Simulation summary

- TaLaO₄ in Pbca, orthorhombic, under biaxial strain of -1.2% in the (001) plane: r²SCAN+SOC calculated minimum vertical band gap 3.145 eV
- NbBiO₄ in P-1, triclinic, under biaxial strain of -1% in the (010) plane: GGA-PBEsol calculated minimum vertical band gap 2.491 eV [expt.: unstrained NbBiO4 (P-1): band gap 3.36 eV (powder, diffuse reflectance)]